[MACE-MPA-0 (machine-learned potential)] TlPbI3 [Cmcm]: formation energy = -0.82 eV per atom
[AM05] ordered ZrTa0.5Nb0.5N2 [#11], 2 + 2 superlattice: formation energy = -1.72 eV per atom
[PET-MAD-S 1.6+D3(BJ) (machine-learned potential)] MoS2, 2D sheet, two layers, turned 180°, S over Mo: binding energy of the two layers = 0.441 J/m²
[hybrid DFT (HSE06)] ScSbTe3, sheet, two layers, turned 180°, Te over Te (remark: doubtful: the step to a band edge, which was taken from another method's bands, may not hold here): ionization energy = 3.71 eV
[r2SCAN+rVV10] CdI2-type SnSe2 (remark: doubtful: it includes the strain energy of another functional's geometry): formation energy = -0.45 eV per atom; vs experiment: formation enthalpy -124.7 kJ/mol (298 K)
[MACE-MPA-0 (machine-learned potential)] ordered Hg0.5Zn0.5Se0.5S0.5 [#160], 1 + 1 superlattice: volume = 25.2 Å³ per atom
[DFT (PBEsol)] MgIrY [#74]: volume = 19.5 Å³ per atom
[hybrid DFT (HSE06)] BiNaTe2 [#156]: calculated band gap = 1.38 eV
[PET-OMat-S (machine-learned potential)] ordered PdGe0.5Si0.5 [#26]: volume = 15.9 Å³ per atom
[DFT (PBEsol)] ordered Cd0.5Mg0.25Zn0.25S0.5Se0.5 [#156], 3 + 3 superlattice: volume = 24.5 Å³ per atom
[PET-OMat-S (machine-learned potential)] ordered Hf0.5Zr0.5NbN2 [#25], 1 + 1 superlattice: volume = 11.4 Å³ per atom
[r2SCAN+D3(BJ)] InTe, 2D sheet, two layers, turned 180°, Te over In: electron affinity = 4.05 eV
[DFT (PBEsol)] MnP-type PdGe [#62]: formation energy = -0.48 eV per atom
[DFT (r2SCAN)] AlCsF4 [#119]: formation energy = -3.55 eV per atom
[PET-OMAD-S (machine-learned potential)] chalcopyrite AlAgS2 [#122]: volume = 20.7 Å³ per atom; vs experiment: volume 20.80 Å³/atom (diffraction)
[hybrid DFT (HSE06)] Ga2CO [R3m]: calculated band gap = 0.00 eV